PET-OMat-S (machine-learned potential) predicts that CuCrS$_{2}$ in R3m, No. 160 ((0001) plane strained biaxially by +1%) (remark: without LO-TO splitting) has a highest-frequency Γ mode without LO–TO splitting of 391 cm-1. PBE0 gives HfTiO$_{4}$ in I$\bar{4}$m2, No. 119 a calculated direct band gap of 4.898 eV. MACE-MPA-0 (machine-learned potential) predicts that NbW$_{3}$O$_{8}$ in Cm, No. 8 has an incompressibility of 123 GPa. revTPSS gives TiTa2NbCo8 in P3m1 a total magnetic moment per atom of 0.36 μB per atom. SevenNet-l3i5+D3(BJ) (machine-learned potential) predicts that LiAg$_{7}$O$_{4}$ in C2/m, No. 12 ((100) plane strained biaxially by +1.5%) (remark: doubtful: it relaxed to a cell whose proportions differ from the given one's by over 8%) has a strain energy E$_{s}$ of 0.654 meV per atom and a direction-averaged in-plane stress σ$_{ip}$ (positive for tension) of 0.455 GPa. r2SCAN gives Ca$_{2}$PbO$_{4}$ in Pbam, No. 55 a calculated band gap E$_{g}$ of 1.90 eV. As measured, Ca2PbO4 (Pbam) has an optical gap of 2.94 eV (from a Tauc plot, at an unstated temperature, by diffuse reflectance, on a powder). PBEsol predicts that Hf$_{2}$Zr$_{2}$Si$_{3}$Ge in Pm, No. 6 ((001) plane strained biaxially by +2.4%) has an average volume per atom of 17.7 Å3/atom. MS2 gives SnSiGe$_{2}$O$_{8}$ in P$\bar{1}$, No. 2 (biaxially strained by +1% in the (001) plane, cell otherwise fixed) a hole eff. mass (directional harmonic avg.) of 1.400 m0, a strain energy E$_{s}$ of 3.207 meV per atom and a direction-averaged in-plane stress σ$_{ip}$ (positive for tension) of 5.176 GPa. WC predicts that BaZrO$_{2}$Se in P4/mmm, No. 123 (at p = 10 GPa) has a calculated direct band gap of 1.819 eV. PBEsol predicts that RhAl$_{3}$ in P4/mmm, No. 123 has a mean density of states in a window of roughly ±0.2 eV centred on E$_{F}$ of 0.401 states/eV per atom and an average electron speed at the Fermi level of 7.247 10⁵ m/s. PBEsol predicts that Cr$_{2}$WMoN$_{4}$ in P3m1, No. 156 ((0001) plane strained biaxially by +2.4%) has a mean density of states in a window of roughly ±0.4 eV centred on E$_{F}$ of 0.641 states/eV per atom. PBEsol gives CoNi$_{3}$Si$_{4}$ in Pm, No. 6 ((010) plane strained biaxially by +1.5%) an average volume per atom of 11.7 Å3/atom. rVV10 gives Sc$_{2}$Ge$_{2}$Te$_{5}$ in P$\bar{3}$m1, No. 164 a lowest optical-branch frequency at the BZ center (negative for an imaginary mode) of -28.02 cm-1. PBEsol predicts that Fe$_{6}$GaSn in P$\bar{6}$m2, No. 187 (spin polarisation off) has a length of lattice vector a of 5.147 Å, a lattice parameter c of 4.044 Å, a mass density of 9.369 g/cm^3 and an average nearest-neighbor distance ⟨d$_{NN}$⟩ of 2.443 Å. PBE+U gives CsCoNO$_{4}$ in Pna2$_{1}$, No. 33 a total magnetic moment per atom of 0.00 μB per atom. PBE gives CdZnSSe in R3m, No. 160 (remark: without LO-TO splitting) a highest-frequency Γ mode without LO–TO splitting of 283 cm-1. rev-vdW-DF2 predicts that Pb$_{2}$Si$_{3}$C$_{4}$Ge in R3m, No. 160 (using the Sn$_{2}$Si$_{3}$C$_{4}$Ge cell parameters) has a mean density of states in a window of roughly ±0.2 eV centred on E$_{F}$ of 0.176 states/eV per atom. PBEsol predicts that NaAg$_{2}$SbTe$_{4}$ in I$\bar{4}$2m, No. 121 has an E$_{form}$ of -0.12 eV/atom. PBEsol gives La2ScAlO6 in I4/m (+1% uniaxial strain along [100]) a calculated band gap E$_{g}$ of 3.50 eV. PBE gives Co$_{4}$GeSi$_{3}$ in R3, No. 146 (at p = 1.5 GPa) a calculated band gap E$_{g}$ of 0.00 eV. EAM (force field) gives PtAg5 in P-3m1 (remark: without LO-TO splitting) a highest-frequency Γ mode without LO–TO splitting of 178 cm-1. PBEsol predicts that CoPt$_{2}$NiSi$_{4}$ in Pm, No. 6 has an average volume per atom of 13.2 Å3/atom. MACE-MPA-0 (machine-learned potential) predicts that Cu3In in Pm-3m (on the lattice of Ag3In) has a lowest optical-branch frequency at the BZ center (negative for an imaginary mode) of -53.52 cm-1. LDA predicts that In2Ga in Cmcm has an E$_{form}$ of 0.05 eV/atom.